DFT results

Q: What does r2SCAN give for RbKPo (I-4m2, no. 119)?
A: The volume is 52.3 Å³ per atom.

Q: What does PBEsol give for CaMg3P2N6 (P1, no. 1)?
A: The volume is 11.5 Å³ per atom.

Q: What does PBEsol give for Mn2FePb (F-43m, no. 216) (remark: not the ground state)?
A: The volume is 14.4 Å³ per atom.

Task: estimate the r2SCAN result for MgGe2S2Se (I4/mmm).
Answer: volume 19.9 Å³ per atom

Q: What does HSE06 give for CsNdO2 (R-3m)?
A: The volume is 20.0 Å³ per atom.
Experimentally, CsNdO2 (P63/mmc) has a volume of 20.03 Å³/atom (diffraction).

Task: estimate the r2SCAN result for AgLaPt (P4/nmm, no. 129).
Answer: volume 22.7 Å³ per atom

Task: estimate the r2SCAN result for Ti2Pt2NiCuAl2 (P-4m2, no. 115) (under 2.5 GPa pressure).
Answer: volume 13.9 Å³ per atom

Task: estimate the OFR2 result for CsRb3Tl2In2Te4 (Pm).
Answer: volume 41.2 Å³ per atom

Task: estimate the HISS result for LaYO3 (C2/m, no. 12).
Answer: volume 14.9 Å³ per atom

Q: What does MACE-MPA-0 (machine-learned potential) give for MgZn5CdTe7 (Cm, no. 8)?
A: The volume is 31.4 Å³ per atom.

Q: What does PET-OMAD-S (machine-learned potential) give for Ca2MgY (P4mm)?
A: The volume is 33.0 Å³ per atom.

Task: estimate the r2SCAN result for LuMoO4Cl (P-1, no. 2).
Answer: volume 16.7 Å³ per atom

Q: What does PBEsol give for GeS2 (Pna2_1, no. 33)?
A: The volume is 23.2 Å³ per atom.
When GeS2 (I-42d) is measured, the volume is 22.88 Å³/atom (diffraction).

Task: estimate the MEAM (force field) result for cubic AlN (F-43m, no. 216) (+1.5% (001) biaxial strain).
Answer: volume 10.5 Å³ per atom
When unstrained AlN (P63mc) is measured, the volume is 10.43 Å³/atom (diffraction).

Task: estimate the rVV10 result for Hg2AtBr3 (Cm, no. 8).
Answer: volume 34.3 Å³ per atom

Q: What does PET-MAD-S 1.6 (machine-learned potential) give for Ag2CdSnTe3Se (Cm, no. 8)?
A: The volume is 32.4 Å³ per atom.